Se_{C} in 3C-SiC (F-43m, no. 216) (q = +1, S = 1/2, n_def = 1 × 10²⁰ cm⁻³, T = 300 K, RTA solution, no scattering by free electrons or holes) was studied in PBEsol (partly with r2SCAN force constants) + T-matrix and Boltzmann transport (remark: the same calculation in r2SCAN missed its lab check on dopants that give free carriers; the defect's scattering is probably a little low; leaves out scattering by the defect's spin or reorientation; may not be converged in the phonon mesh), where its 50% accumulation frequency of the lattice thermal conductivity equals 2.5 THz and its phonon mean free path at 50% cumulative thermal conductivity equals 1100 nm. the aqueous cleavage of the Hf-O bond of Hf(OH)3-OHf(OH)3 (a cluster model of HfO2) by OH⁻ (4 further explicit waters, etchant at 1 mol/L, hydrolysis) was studied in LC-ωPBE-D3(BJ)/SMD//B3LYP-D4 (remark: this method missed its lab check; includes the metal's uptake of water; the metal may hold too few waters; forms with a further bridge, which can be much lower, were left out), where its ΔG(separated reactants → reactant complex) at 25 °C equals -110.6 kJ mol⁻¹, its transition-state Gibbs energy with respect to the separated reactants (Hf–O scission, 25 °C) equals -56.2 kJ mol⁻¹ and its G(product complex) − G(separated reactants) at 25 °C equals -92.7 kJ mol⁻¹. Within PBEsol, wurtzite AlN with Ca on 16.7% of the cation sites and Zr on 16.7% of the cation sites ((0001) film at 0% biaxial strain, one quasi-random Al32Ca8Zr8N48 cell) (remark: the same calculation in r2SCAN+rVV10 missed its lab check) is found to have an εxx^∞ (x ⊥ c) of 5.60 and an ε∞ parallel to c of 5.81. Within optB88-vdW//r2SCAN+rVV10, the reaction O-H* + MoCl5 → O-MoCl4* + HCl at a full inhibitor layer of aniline (bound by aniline + OH* → C6H6N* + H2O; 2.7 per nm²) on a-MoO3 with 4.1 OH/nm² (Mo native oxide model) (simulation cell cross-section 1.46 nm²) (remark: not checked against measurements; one patch of a glass that a learned potential made) is found to have a reaction energy from the separated reactants to the separated products of -0.93 eV. the reaction Ru(dmbd)(CO)3* + O* → Ru(dmbd)(CO)2* + CO2* on Ru(0001) (dmbd: 2,3-dimethylbutadiene) was studied in rev-vdW-DF2 (remark: this method missed its lab check; a ligand is bound by another atom than usual; only an estimate, as no saddle converged), where its E_act vs. separately adsorbed reactants equals 1.85 eV. An O atom (bonded to 4 Zn; 2.03 Å from the defect) at interstitial H (charge -1; as a hydroxyl; nearest metals Zn at 2.3 Å, Zn at 2.5 Å, Zn at 2.6 Å, In at 2.7 Å and Zn at 3.0 Å) in amorphous In-Zn oxide (In:Zn = 1:3) was studied in HSE06 on r2SCAN geometries (remark: such values missed their lab check; a learned potential made the glass; it may ionize in a larger cell; metals trap two of the electrons, and in HSE06 such forms are almost never as stable as charge +1), where its NQCC C_Q for ¹⁷O equals -2.55 MHz. Y_{As} in monoclinic As2Te3 (4i Wyckoff site, 3 Te neighbours, mean distance 2.67 Å, chemical potentials set to the elemental phases) was studied in HSE06 (remark: a lower state may be missing; a hybrid suits this metal reservoir poorly; not checked against measurements), where its formation energy ΔEf with the Fermi level at the center of the bandgap equals -3.68 eV, its equilibrium charge state for a mid-gap Fermi level equals 0.00 e and its defect formation energy of the 0 charge state for EF at the valence band edge equals -3.68 eV. Within r2SCAN, the intrinsic stacking fault on (111) in GaAs (F-43m) (with 2×10²⁰ free holes per cm³) is found to have a normal displacement across the fault (positive for expansion) of 0.05 angstrom. Within ωB97X-D3(BJ), gaseous MgH(iPr)⁻ (doublet, anion of: hydrido(isopropyl)magnesium) is found to have a ZPE of 2.591 eV. An O atom (neighbours Ga at 1.88 Å (which has 4 O), In at 2.03 Å (5 O), In at 2.11 Å (3 O); 3.15 Å from the defect) at an O vacancy (charge 0; the missing O was bonded to 1 In and 2 Ga; nearest metals In at 1.6 Å, Ga at 1.6 Å, Ga at 2.5 Å, Ga at 3.3 Å and Ga at 3.6 Å) in reduced-density amorphous InGaZnO4 (ρ = 4.75 g cm⁻³) was studied in LAK ΔSCF on r2SCAN geometries (remark: not checked against measurements; a learned potential made the glass; includes a lasting rearrangement of the glass), where its O 1s XPS binding energy shift vs. the mean over O atoms in the defect-free film equals -0.34 eV. thermal-mode ALD Mo on Mo(110) (precursor: MoI4, co-reactant: Zn(C2H5)2) (doses: 10 Pa for 2 s then 100 Pa for 10 s, with 5 s purges) was studied in a mean-field microkinetic model on rev-vdW-DF2 (worse than guessing on published processes) (remark: this model missed its lab check; no growth of Mo, with solid C favoured; that may be false, as this functional puts deposition too far uphill), where its net number of Mo atoms deposited per unit area per cycle at 100 °C equals 0.00 atoms/nm², its net number of Mo atoms deposited per unit area per cycle at 200 °C equals 0.00 atoms/nm² and its net number of Mo atoms deposited per unit area per cycle at 300 °C equals 0.00 atoms/nm². Sc_{Zr} in rocksalt ZrN (Fm-3m, no. 225) was studied in RPBE (remark: not checked against measurements), where its elastic dipole P, with Pij = P δij (positive for expansion of the host) equals -1.9 eV. Within r2SCAN+rVV10, MgO in the rock-salt structure with Be occupying 4 of the 16 Mg sites in the cell (P1, one SQS, σij = 0, pseudocubic frame with a ≤ b ≤ c) (remark: not checked against measurements; includes local shifts around the defects) is found to have an average Mg polar off-centering along a of 0.045 angstrom, a mean Mg polar displacement ⟨ub⟩ of 0.050 angstrom, an average polar shift of Mg in the c direction of 0.073 angstrom and a P_ionic from formal oxidation states of 51.8 μC cm⁻². The reaction [C6H6N]* + MoCl5 → Cl* + [C6H6N]MoCl4 at a full inhibitor layer of aniline (bound by aniline + OH* → C6H6N* + H2O; 4.2 per nm²) on native copper oxide modeled as Cu2O(100) with 5.6 bridging OH nm⁻² (in-plane cell area 1.43 nm², pressure of the gas 10 Pa) was studied in transition-state theory on HSE06-D3(BJ)//r2SCAN+rVV10 (remark: not checked against measurements; a surface atom is drawn up, over an unknown barrier; from a constrained structure, not a true saddle; in the adsorbed product the ligand only bridges to the surface; its electronic state is in doubt; other bonds change too; the adsorbed precursor is ionized, so this holds only at about one per cell; with estimated vibrations), where its base-10 logarithm of the per-site net rate in s⁻¹ at 250 °C, assuming no competing reactions equals -14.2, its base-10 logarithm of the per-site net rate in s⁻¹ at 400 °C, assuming no competing reactions equals -11.0 and its base-10 logarithm of the per-site net rate in s⁻¹ at 550 °C, assuming no competing reactions equals -9.0. OH⁻ attack on a GeH(OH)2-SiH3 cluster representing SiGe with Ge–Si bond rupture in aqueous medium (3 extra explicit H2O, [etchant] = 1 M, associative pathway) was studied in r2SCAN-D4/SMD//B3LYP-D4 (remark: this method missed its lab check; ωB97M-V's barriers for Ge and SiGe are far above those from measured etch rates), where its Gibbs free energy of activation ΔG‡ at 25 °C for the greatest climb from the reactants or any previously reached minimum equals 78.9 kJ mol⁻¹ and its log10 of the pseudo-first-order Eyring rate constant per bond in s⁻¹ at 25 °C and 1 mol/L etchant equals -1.0. An O atom (bonded to C, and to Si of the surface) of intact adsorbed HCOOH on bare Pnma-NiSi(010) (shortest cell edge along b) (θ = 0.89 nm⁻²) was studied in r2SCAN ΔSCF on r2SCAN+rVV10 geometries (remark: its lab check passed, but had no case like this; the thin slab distorts; the surface is metastable, as it has a lower form), where its O 1s core-electron binding energy (CEBE) from EF on a scale anchored to one measured line equals 531.68 eV. α′-Ag3In was studied in r2SCAN, where its length of lattice vector a equals 4.1876 angstrom. Experiment gives it a = 4.144 Å (diffraction). Within PBEsol on HSE06 geometries, Pt on Si's site in diamond cubic Si (Fd-3m) (charge +1, spin 1/2, about C3v symmetry, nucleus: Pt with 4 Si at 2.36 to 2.37 Å, part of the defect, 2.37 Å from the atom with the most spin) is found to have a Voronoi atomic spin population ρ of 0.164 electrons. Within r2SCAN+rVV10, a restructured, hydroxylated h-La2O3(0001) surface bearing OH, after uptake of 6.7 HCl molecules per nm² (1.20 nm^2 surface supercell) (remark: a rebuilt layer, which a real surface needn't reach) is found to have a mean net atomic charge (Bader) of added Cl with 3 La neighbours of -0.76 e and a d(Cl-La), mean for added Cl bonded to 3 La of 3.036 angstrom. Within HSE06 on r2SCAN geometries, a Zn atom (bonded to 4 O; 2.61 Å from the defect) at an O vacancy holding one H (charge +1; as H on metal; the missing O was bonded to 3 In and 1 Zn; nearest metals In at 1.9 Å, In at 2.5 Å, In at 2.5 Å, Zn at 2.6 Å and In at 3.3 Å) in amorphous InGaZnO_x (In/Ga/Zn molar ratio 5/1/3) (remark: such values missed their lab check; a learned potential made the glass; includes a lasting rearrangement of the glass; the sign means little, as η is near 1) is found to have a nuclear quadrupole coupling constant C_Q of ⁶⁷Zn of 31.3 MHz. the gas-phase ion-pair formation e⁻ + Y(MeCp)3 → Y(MeCp)2⁺ + MeCp⁻ + e⁻ was studied in PBE0-D3(BJ)//ωB97X-D3(BJ) (remark: not checked against measurements), where its thermochemical reaction threshold ΔE(0 K) equals 6.91 eV. Within r2SCAN, an O atom (bonded to 1 In, 1 Ga and 1 Zn at 1.83 to 2.08 Å) (the lower in coupling of 2 such) in amorphous InGaZnO_x (In/Ga/Zn molar ratio 2/1/1) (quenched, defect-free, sample ID 5) (remark: such values missed their lab check; a learned potential made the glass) is found to have a NQCC C_Q for ¹⁷O of 5.31 MHz and an electric-field-gradient (EFG) asymmetry η of 0.32. a free-standing (001) film of 6 cation layers cut from polar orthorhombic (Pca21) Hf0.5Zr0.5O2 (polar axis c, Hf and Zr in alternate planes, with 1 × (O added as a peroxide) on each face per 26 Å² cell, faces named by its polarization as cut) was studied in HSE06 on r2SCAN+rVV10 geometries (remark: not checked against measurements), where its ΔE_bulk of the parent phase relative to the m-phase (P21/c) equals 67.1 meV per cation. a (100) superlattice of rutile TiO2 and ZrO2 (1 and 1 cation planes in turn, stress-free, space group Cmc21, the ideal rutile cell's axes, single domain at 0 K and fixed strain) was studied in PBEsol (remark: the same calculation in r2SCAN+rVV10 missed its lab check; the cell is polar, so this may be a frozen ferroelectric's response; undoped rutile TiO2 comes out much too soft), where its out-of-plane dielectric constant between fields of ±1 MV/cm equals 42.1, its induced polarization perpendicular to the layers at E = 1 MV/cm equals 3.64 μC cm⁻² and its energy-storage density W at E = 1 MV/cm (E ⊥ layers) equals 1.81 J/cm³. Within r2SCAN-D4//ωB97X-D3(BJ), the gas-phase dissociative ionization e⁻ + ZrCl(OMe)2 → ZrCl(OMe)⁺ + OCH3 + 2 e⁻ (remark: not checked against measurements) is found to have a thermochemical reaction threshold ΔE(0 K) of 11.44 eV. Within LDA, anatase TiO2 with 2 La for Ti and 1 O vacancy in 12 formula units (lowest arrangement found, stress-free) (remark: the same calculation in r2SCAN+rVV10 missed its lab check; the rutile cell is probably only metastable; the rutile cell is partly reconstructed; the rutile cell can't hold a distortion that may lower it; the anatase cell is partly reconstructed; these methods wrongly put other TiO2 phases below rutile) is found to have a ΔE vs. rutile of -61.1 meV per formula unit. Within r2SCAN, the (111) ISF in ZnTe (F-43m, no. 216) (at an electron carrier density ne of 2×10^20 cm^-3) is found to have a normal displacement across the fault (positive for expansion) of 0.021 angstrom. Within ωB97X-D3(BJ), gaseous Zr(NMe2)4⁺ (doublet, cation of: tetrakis(dimethylamido)zirconium (TDMAZ)) is found to have a ZPE of 8.925 eV. An In atom (bonded to 6 O; 3.01 Å from the defect) at interstitial H (charge +1; as a hydroxyl; nearest metals Zn at 2.3 Å, In at 2.4 Å, In at 2.5 Å, Zn at 2.6 Å and In at 3.0 Å) in amorphous In-Ga-Zn oxide (In:Ga:Zn = 5:1:6) was studied in HSE06 on r2SCAN geometries (remark: such values missed their lab check, which had only other elements; a learned potential made the glass; the sign means little, as η is near 1), where its C_Q(¹¹⁵In) equals 212 MHz. Pca2₁ Hf0.5Zr0.5O2 with 3.12% Zn on cation sites, compensated by vacancies on 1.56% of O sites (unstressed, a single quasi-random Zr16Hf15ZnO63 supercell, uniform P reversal in which polar and spacer layers trade places) was studied in r2SCAN (remark: not checked against measurements), where its energy of the polarization-reversed state with respect to the starting state, for a fixed dopant arrangement equals 16.8 meV per formula unit and its Ps = ΔP/2 along the c axis equals 48.2 μC cm⁻². Within r2SCAN+rVV10, single K atom on freestanding 1H-phase MoSe2 monolayer with two Se vacancies on opposite faces at nearest sites (remark: this method missed its lab check) is found to have an E_bind at the most favourable binding site, free-atom reference, positive when bound of 2.70 eV, an adsorption energy at the most stable site relative to bulk K, negative if more stable than the bulk of -1.78 eV and an energy at the most stable site relative to an adatom on the pristine sheet of -1.09 eV. Within ωB97M-V//ωB97X-D3(BJ), the gas-phase EI fragmentation FeI2 + e⁻ → [FeI]⁺ + I + 2e⁻ (remark: not checked against measurements; includes a large, rough spin-orbit shift) is found to have a thermochemical reaction threshold ΔE(0 K) of 10.94 eV.